Q: What does GGA-PBEsol give for monoclinic Cs₃RbAg₂Bi₂ in Pm, no. 6 (remark: without LO-TO splitting)?
A: The highest Γ-point phonon frequency is 168 cm-1.

Task: estimate the GFN1-xTB (tight binding) result for trigonal TiMo₃S₂Se₆ in P3m1, no. 156 (under biaxial strain of -4.5% in the (0001) plane) (remark: doubtful: it relaxed to a cell whose proportions differ from the given one's by over 8%).
Answer: cell volume per atom 18 Å^3/atom

Q: What does r2SCAN-L give for rhombohedral Al₂O₃ in R3̄, no. 148?
A: The cell volume per atom is 9 Å^3/atom.
As measured, Al2O3 (R-3c) has a volume of 8.47 Å³/atom (diffraction).

Q: What does HSE give for Ta4W5 in P-3m1?
A: The cell volume per atom is 17 Å^3/atom.

Task: estimate the r²SCAN result for monoclinic Sr₂Ni₂Ru₂Si₃Ge in C2, no. 5 (under biaxial strain of -1.5% in the (001) plane).
Answer: near-Fermi-level density of states (DOS, window half-width ≈ 0.2 eV) 0.346 states/eV per atom, ΔE vs. the undeformed cell 4.788 meV/atom and mean in-plane stress σ_∥ (positive = tensile) -3.029 GPa

Task: estimate the r²SCAN result for Pt9Al2Ga in P-3m1.
Answer: density 17.59 g/cm³, avg. NN distance r_NN 2.742 Å, a-axis length 5.511 Å, c 6.744 Å, average bond length from Al to its 12 closest atoms 2.752 Å and average bond length from Ga to its 12 closest atoms 2.761 Å

Task: estimate the r2SCAN+D3(BJ) result for trigonal Pt₃SeS₃Te₂ in P3m1, no. 156 (under biaxial strain of -2.4% in the (0001) plane).
Answer: lowest zone-center optical phonon frequency (negative if imaginary) 18.94 cm-1

Task: estimate the r2SCAN+D3(BJ) result for monoclinic Sr₂LaTaO₆ in C2/m, no. 12.
Answer: average high-frequency dielectric constant 4.106 and static refractive index n(0) averaged over directions 2.026

Task: estimate the HISS+SOC result for LuScZnIn in I4/mmm.
Answer: cell volume per atom 22 Å^3/atom

Q: What does rSCAN give for GaB3As3Sb in Cm (remark: doubtful: it includes the strain energy of another functional's geometry)?
A: The enthalpy of formation is 0.2 eV per atom.

Task: estimate the MACE-MPA-0 (machine-learned potential) result for MgZn4S4Te in R3m.
Answer: enthalpy of formation -0.8 eV per atom

Task: estimate the optB88-vdW result for orthorhombic BaInSi₂Ge in Imm2, no. 44 (remark: doubtful: it includes the strain energy of another functional's geometry).
Answer: enthalpy of formation -0.2 eV per atom